First-principles data

r2SCAN-L predicts that CaGe$_{2}$P$_{2}$ (R$\bar{3}$m, No. 166) (-0.8% isotropic strain within the (0001) plane) has an electronic density of states near the Fermi level (within about 0.2 eV) of 0.068 states/eV per atom. DFT-r2SCAN predicts that Ag$_{6}$AsPO$_{8}$ (R3, No. 146) (-3% isotropic strain within the (10$\bar{1}$0) plane) (remark: doubtful: the cells may differ in a second way, such as a distortion that only some of them made, so their differences needn't come from the stated change) has an electron band mass of 0.42 mₑ. DFT-r2SCAN gives L21 Co$_{2}$MnSi (+2% isotropic strain within the (111) plane) a magnetic moment of 1.25 μB per atom. Experimentally, unstrained Co2MnSi (L2_1, Fm-3m) has a saturation moment per atom of 1.2 μB. DFT-r2SCAN gives Mg2Co2Ga3 (C2/m) a cell length a of 9.360 Å, a unit-cell parameter b of 3.726 Å, a lattice parameter c of 6.635 Å, a ρ of 5.888 g/cm³, an average nearest-neighbor distance ⟨d$_{NN}$⟩ of 2.446 Å and a lattice parameter β (conventional cell) of 113.7 deg. DFT-HSE06 gives ZnYb (Pm$\bar{3}$m, No. 221) (in the unit cell of YbPt) an electronic density of states near the Fermi level (within about 0.2 eV) of 0.467 states/eV per atom and an average Fermi velocity of 7.024 10⁵ m/s. DFT-HSE06 gives Nd2NiO4 (I4/mmm, #139) (remark: doubtful: the run may have ended in a false, metastable or unconverged electronic or spin state) an electronic density of states near the Fermi level (within about 0.2 eV) of 0.696 states/eV per atom and a spin polarization near E$_{F}$ of 100 %. MACE-MPA-0 (machine-learned potential) gives rock salt calcium monosulfide (Fm$\bar{3}$m, No. 225) a volume per atom of 23.4 Å^3/atom. In the lab, it shows a volume of 23.03 Å³/atom (diffraction). BLYP gives CrVB$_{2}$ (Amm2, No. 38) (+2.25% isotropic strain within the (001) plane) an electronic density of states near the Fermi level (within about 0.2 eV) of 0.591 states/eV per atom and an average Fermi velocity of 3.340 10⁵ m/s. HISS+SOC gives NiAs-type PtSb an electronic density of states near the Fermi level (within about 0.2 eV) of 0.318 states/eV per atom and an average Fermi velocity of 9.271 10⁵ m/s. PET-OMAD-S+D3(BJ) (machine-learned potential) gives La$_{4}$Mg$_{4}$N$_{4}$SO$_{3}$ (Cm, No. 8) (remark: doubtful: it relaxed to a cell whose proportions differ from the given one's by over 8%) a volume per atom of 17.0 Å^3/atom. AM05 predicts that D022 GaMn$_{3}$ (remark: not the ground state) has an electronic density of states near the Fermi level (within about 0.2 eV) of 1.117 states/eV per atom, an average Fermi velocity of 1.924 10⁵ m/s, a spin polarization near E$_{F}$ of 36.61 % and a maximum atom-resolved spin moment of 1.951 μ_B. Experimentally, GaMn3 (I4/mmm) has an ordered moment of 2 μB (powder, for Mn, neutron diffraction). DFT-PBEsol predicts that Fe$_{6}$HfGe$_{6}$ (P6/mmm, No. 191) (-0.8% isotropic strain within the (10$\bar{1}$0) plane) has an electronic density of states near the Fermi level (within about 0.4 eV) of 0.971 states/eV per atom, a spin polarization near E$_{F}$ of -41.16 %, a maximum atom-resolved spin moment of 1.320 μ_B and an avg. in-plane stress (+ = tension) of -2.889 GPa. Experiment gives unstrained Fe6HfGe6 (P6/mmm) an ordered moment of 1.9 μB (for Fe, powder neutron diffraction at low temperature). rev-vdW-DF2 gives AlSbSe$_{4}$ (P2/m, No. 10) an electronic density of states near the Fermi level (within about 0.2 eV) of 0.439 states/eV per atom. DFT (LDA) gives TiGe (Cmmm, No. 65) (in the unit cell of TiSi) (remark: without LO-TO splitting) a top zone-centre optical mode of 320 cm⁻¹. DFT-PBEsol predicts that titanium monosilicide (Cmmm, No. 65) (remark: without LO-TO splitting) has a top zone-centre optical mode of 365 cm⁻¹. DFT-r2SCAN predicts that Li$_{2}$NaCs$_{2}$Br$_{5}$ (P$\bar{1}$, No. 2) has a heat of formation of -1.95 eV atom⁻¹.